With DFT (PBE), we obtain for VSe2 (#164) a V/N of 22.7 Å³ per atom.

In the lab, MnO (Fm-3m) shows a volume of 10.99 Å³/atom (diffraction). Calculations on MnO (Pm-3m) with r2SCAN+U yield a V/N of 10.1 Å³ per atom.